Simulation summary

CsBi [P21/c], +6.75% shear strain between [001] and [010] by r2SCAN → orientationally averaged effective hole mass (harmonic average) 0.588 mₑ
TaSiAs [P4/nmm] by PBE → average volume per atom 16.3 A^3/atom; vs measured: volume = 16.03 Å³/atom (diffraction)